First-principles data

Sn2SiSeS3 (Cm) was studied in DFT (r2SCAN), where its mean electron effective mass equals 0.57 electron masses.
K2CdGeS4 (I-42m) was studied in PET-OMat-S (machine-learned potential), where its bulk modulus equals 24 GPa.
Within hybrid DFT (HSE06), Ag4Zn8Ga (Pmm2) is found to have a formation energy of -0.01 eV per atom.
Within HSE12s, the (11-20) Sr2CoCuP2 surface (P-6m2) (film thickness 3.9 Å) is found to have a largest spin moment on one atom of 1.900 μB.
VCo3 (P63/mmc) was studied in DFT (PBEsol), where its lattice constant a equals 4.909 Å, its lattice constant c equals 11.97 Å, its density equals 9.083 g/cm³, its mean distance to the nearest neighbour equals 2.419 Å and its shortest distance between two atoms equals 2.387 Å. Experimentally, it has a = 5.032, c = 12.27 Å (diffraction).
Within DFT (PBEsol), the (11-20) surface of TaMo3C2N2 (P-6m2) (4.3 Å film) is found to have a surface energy of 3.28 J/m².
YScIn2N4 (P4mm) was studied in DFT (r2SCAN), where its lattice constant a equals 3.335 Å and its lattice constant c equals 9.268 Å.
The (100) surface of Na2AgAsS4 (I-4) (3.5 Å film) was studied in hybrid DFT (HSE06), where its mean distance to the nearest neighbour equals 2.378 Å, its distance between the film's outermost nuclei equals 2.655 Å and its shortest distance between two atoms equals 2.151 Å.
the (11-20) CaHSBr surface (P63mc) (film thickness 4.3 Å) was studied in DFT (PBEsol), where its calculated smallest direct gap equals 4.291 eV.
the (100) zircon-type YbVO4 surface (film thickness 3.5 Å) was studied in hybrid DFT (HSE06), where its net magnetic moment equals 0.17 μB per atom.
Neutral antisite vanadium on the molybdenum sublattice in V5Mo (P-3m1) (36-site supercell) was studied in DFT (PBEsol), where its density of states within about 0.4 eV of the Fermi level equals 1.427 states/eV per atom.
Within hybrid DFT (HSE06), neutral Cu_{i} in Sc3GaAl4N8 (Cm) (32-site supercell) is found to have a calculated widest gap near the Fermi level of 2.924 eV and a calculated gap between filled and empty levels of 0.000 eV.
ScInO3 (R-3) was studied in AM05, where its formation energy equals -2.48 eV per atom.
Hf4NiAl (P4/mcc) was studied in DFT (LDA), where its density of states within about 0.4 eV of the Fermi level equals 1.236 states/eV per atom.
Cu_{Ni} (3-fold site) in Ti4NbNi3Ge4 (Pm) (1 of 6 replaced) was studied in hybrid DFT (HSE06), where its density of states within about 0.4 eV of the Fermi level equals 0.453 states/eV per atom.
A neutral H vacancy in Cs4HF3 (Pm-3m) (32-atom cell) was studied in DFT (r2SCAN), where its net spin moment of the cell equals 1 μB and its largest spin moment on one atom equals 0.026 μB.
Within r2SCAN+SOC, SrCaPtAl (R3m) is found to have a formation energy of -0.71 eV per atom.
MgPb2HgSe4 (I-42m) was studied in DFT (PBEsol) (remark: doubtful: the cell is unstable against strain in DFT), where its elastic constant C11 equals 42.58 GPa, its elastic constant C12 equals 36.61 GPa, its elastic constant C13 equals 38.57 GPa, its elastic constant C33 equals 52.37 GPa and its elastic constant C44 equals -19.93 GPa.
Within hybrid DFT (HSE06), neutral V_{S} in BaZnOS (Pca21) (32-site supercell) is found to have a calculated widest gap near the Fermi level of 2.200 eV and a calculated gap between filled and empty levels of 2.200 eV. In the lab, undoped BaZnOS (orthorhombic) shows a band gap of 3.9 eV.
Within SCAN, Cd5SeTe4 (I-4) (remark: doubtful: it includes the strain energy of another functional's geometry) is found to have a formation energy of -0.52 eV per atom.
A neutral Al vacancy in Ti4Al3 (Cmmm) (28-atom cell, Al-rich) was studied in WC (remark: doubtful: it includes the strain energy of another functional's geometry), where its formation energy equals 2.60 eV.
A neutral Ru interstitial in Fr2RuF6 (P-3m1) (27-atom cell) was studied in DFT (PBEsol), where its density of states within about 0.4 eV of the Fermi level equals 0.432 states/eV per atom, its spin polarisation near the Fermi level equals -68.65 %, its net spin moment of the cell equals 4 μB and its largest spin moment on one atom equals 1.099 μB.
Mg2AuAg (Fm-3m) was studied in DFT (PBEsol), where its volume equals 17.4 Å³ per atom.
MgZn3S3Te (Pm) was studied in hybrid DFT (HSE06), where its calculated widest gap near the Fermi level equals 2.166 eV and its calculated gap between filled and empty levels equals 2.166 eV.
Within HISS, Sn4GeS4Se6 (Cm) is found to have a mean electron effective mass of 0.40 electron masses.
the (11-20) Y2SSeH2 surface (P-3m1) (film thickness 7.5 Å) was studied in hybrid DFT (HSE06), where its electron affinity equals 2.84 eV.
Within WC, La substituting for Y in YAuSi (P63mc) (1 in 8) is found to have a density of states within about 0.4 eV of the Fermi level of 0.444 states/eV per atom.
Within DFT (PBEsol), a (010) film of TiRh2 (about 8 Å thick, with Ni for the outermost Rh) is found to have a density of states within about 0.2 eV of the Fermi level of 0.796 states/eV per atom.
Within DD-RSH-CAM, MgCd2Te3 (Cm) is found to have a calculated widest gap near the Fermi level of 2.280 eV and a calculated gap between filled and empty levels of 2.280 eV.
Within DFT (PBEsol), Bi substituting for Sr in BaSrTiS4 (P21/m) (1 in 4) is found to have a net spin moment of the cell of 0.998 μB and a largest spin moment on one atom of 0.327 μB.
The (100) surface of Ba4Sr4Ca5 (I4/m) (22.2 Å film) was studied in DFT (r2SCAN), where its mean distance to the nearest neighbour equals 4.053 Å, its distance between the film's outermost nuclei equals 22.11 Å and its shortest distance between two atoms equals 3.737 Å.
W2AgCuAl8 (P312) was studied in DFT (PBEsol), where its density of states within about 0.4 eV of the Fermi level equals 0.496 states/eV per atom.